titanium niobium tin arsenide TiNbSn2As2 (space group No. 99) | GGA-PBEsol | elastic tensor component C33: 239.7 GPa | elastic tensor component C44: 42.94 GPa | νH: 0.277 | polycrystalline longitudinal sound velocity: 5.100 km/s | vt (polycrystal): 2.832 km/s | θD from elastic constants: 349.5 K
infinite-layer SrCuO2 (space group P4/mmm), -0.75% uniaxial strain along [001] | r2SCAN meta-GGA | unit-cell edge length a: 3.910 Å | unit cell dimension c: 3.423 Å | crystal density: 5.813 g/cm³ | mean nearest-neighbour distance: 2.116 Å | smallest first-neighbour distance of oxygen: 1.955 Å | distance from O to its farthest first-shell neighbor: 1.955 Å [measured: unstrained SrCuO2 (Cmcm): density 5.32 g/cm³ (single crystal, X-ray density); unstrained SrCuO2 (P4/mmm): a = 3.928, c = 3.433 Å]
zirconium boride ZrB12 (space group No. 225), -1.2% (111) biaxial strain | r2SCAN meta-GGA | unit-cell edge length a: 7.339 Å | crystal density: 3.714 g/cm³ | mean nearest-neighbour distance: 1.749 Å | smallest first-neighbour distance of zirconium: 2.715 Å | distance from Zr to its farthest first-shell neighbor: 2.736 Å | out-of-plane strain normal to (111): 0.229 % [measured: unstrained ZrB12 (cubic, Fm-3m): a = 7.408 Å, density 3.63 g/cm³ (from X-rays)]
hafnium zirconium selenide Hf3ZrSe8 (space group No. 47) | r2SCAN meta-GGA | crystal density: 7.482 g/cm³ | mean nearest-neighbour distance: 2.786 Å | unit-cell edge length a: 4.808 Å | b lattice parameter: 6.560 Å | unit cell dimension c: 8.855 Å | average nearest-neighbor distance at the 4-coordinate Se site: 2.834 Å
Cr-Fe-Pt compound CrFePt6 (space group No. 123), +1.6% (110) biaxial strain, out-of-plane dimension fixed | PBEsol+DMFT | largest lasting magnetic moment of any d shell in the paramagnetic regime: 3.795 μ_B | highest instantaneous on-site magnetic moment of the d electrons: 3.981 μ_B
RbAgHgTe2 (space group I-4m2) | SCAN | calculated smallest direct gap: 0.386 eV
W3ZrS6Te2 (space group Imm2), -2% uniaxial strain along [001] | r²SCAN+rVV10 | DOS within ~0.4 eV of EF: 0.389 states/eV per atom
Ca-Co-Ni compound Ca2CoNi3 (space group No. 12), under uniaxial strain of +2.4% in the [010] direction | PBEsol+DMFT | largest lasting magnetic moment of any d shell in the paramagnetic regime: 0.690 μ_B | highest instantaneous on-site magnetic moment of the d electrons: 1.464 μ_B | quasiparticle mass enhancement factor m*/mb: 1.944
C5H6N2O5 (space group No. 2), -1.2% (001) biaxial strain | HSE06+D3(BJ) | calculated smallest direct gap: 3.709 eV | hole effective mass mh* harmonically averaged over directions: 2.111 m_e
C1 S2 (space group No. 62) | r²SCAN+D3(BJ) | calculated smallest direct gap: 3.311 eV
Hf-Ti-Nb-Sn compound HfTiNbSn (space group No. 99) | HSE06 hybrid DFT | compression modulus: 132 GPa
Rh-Pd compound RhPd3 (space group No. 59), same cell size and shape as RhNi3 | r2SCAN meta-GGA | DOS within ~0.2 eV of EF: 1.670 states/eV per atom | Hill-averaged shear modulus GH: 128.6 GPa | Young's modulus E in the Hill approximation: 361.7 GPa | νH: 0.406 | polycrystalline longitudinal sound velocity: 7.303 km/s | vt (polycrystal): 2.905 km/s
Rh-Cu-Al compound RhCu2Al4 (space group No. 65) | PET-OMat-S (machine-learned potential) | E_form: -0.5 eV per atom
barium molybdenum selenide BaMoSe3 (space group No. 221) | WC | compression modulus: 81 GPa
Ca2Cu6P5 (space group I4/mmm), -2.4% biaxial strain in the (001) plane | r2SCAN meta-GGA | unit-cell edge length a: 3.895 Å | unit cell dimension c: 25.00 Å | crystal density: 5.396 g/cm³ | mean nearest-neighbour distance: 2.418 Å | smallest first-neighbour distance of phosphorus: 2.255 Å | distance from P to its farthest first-shell neighbor: 2.368 Å [measured: unstrained Ca2Cu6P5 (tetragonal, single and double Cu-P layers, I4/mmm): a = 4.017, c = 24.663 Å (300 K, powder XRD)]
GeSb4STe6 (space group P-3m1) | r²SCAN+rVV10 | crystal density: 6.147 g/cm³ | mean nearest-neighbour distance: 2.967 Å | unit-cell edge length a: 4.221 Å | unit cell dimension c: 23.77 Å | average nearest-neighbor distance at the 6-coordinate Sb site: 3.018 Å
Ru2Co2Ag (space group I4mm), on the lattice of Ru2Co2Cu | r2SCAN meta-GGA | net spin moment: 0.8 μB per atom
L12 TiPt3 (space group No. 221), under uniaxial strain of +1% in the [001] direction | TPSS (remark: doubtful) | DOS within ~0.2 eV of EF: 0.475 states/eV per atom
palladium platinum silver oxide PdPt2AgO6 (space group No. 65), +2.4% (001) biaxial strain | PBEsol+DMFT | largest lasting magnetic moment of any d shell in the paramagnetic regime: 0.019 μ_B | highest instantaneous on-site magnetic moment of the d electrons: 0.845 μ_B | quasiparticle mass enhancement factor m*/mb: 1.000
Nb-Mo-Al compound NbMoAl6 (space group No. 123) | OFR2 (remark: doubtful: it includes the strain energy of another functional's geometry) | E_form: -0.4 eV per atom
Au-Cu compound Au3Cu (space group No. 221), +1% (111) biaxial strain | optB88-vdW (remark: doubtful) | DOS within ~0.2 eV of EF: 0.314 states/eV per atom | avg. Fermi velocity vF: 8.778 10⁵ m/s
USbTe (space group I4/mmm) | r2SCAN meta-GGA | E_form: -0.9 eV per atom
C10H14O4Pt (space group No. 2) | HSE06 hybrid DFT | calculated smallest direct gap: 3.637 eV
ZnSbAs (space group P3m1) | M06-SX | DOS within ~0.2 eV of EF: 0.290 states/eV per atom | avg. Fermi velocity vF: 10.34 10⁵ m/s
mercury zinc telluride Hg3Zn2Te5 (space group No. 8) | Stillinger-Weber (force field) | frequency of the lowest Γ-point optical mode (negative values denote imaginary frequencies): 41.14 1/cm
LaScAl2O6 (space group P4/mmm) | GW (G₀W₀@PBE) | calculated bandgap energy: 3.6 eV
La3TiAl2O9 (space group P-3m1), at 12 GPa | EV93 | DOS within ~0.4 eV of EF: 0.308 states/eV per atom | spin polarisation near the Fermi level: 62.18 % | maximum atom-resolved spin moment: 0.656 μ_B
Sc2 Se2 Sn1 Te2 (space group No. 5), ordered variant in C2 | r2SCAN meta-GGA | hole effective mass mh* harmonically averaged over directions: 0.343 m_e | E − E(Imm2 ordering): -9.581 meV per atom
CdHfPd2 (space group Fm-3m) | HSE06 hybrid DFT | E_form: -0.7 eV per atom
As2 Br1 Ca4 H1 (space group No. 166) | PBEsol+D3 | elastic tensor component C13: 28.39 GPa | elastic tensor component C33: 34.32 GPa | elastic tensor component C44: 32.57 GPa | νH: 0.257 | polycrystalline longitudinal sound velocity: 4.319 km/s | vt (polycrystal): 2.469 km/s
VRuGa (space group P63/mmc) | PET-OMat-S (machine-learned potential) (remark: without LO-TO splitting) | highest-frequency Γ mode without LO–TO splitting: 276 1/cm
mercury indium gallium selenide HgInGa4Se8 (space group No. 111), -0.5% (001) biaxial strain | r2SCAN meta-GGA | out-of-plane strain normal to (001): 0.655 %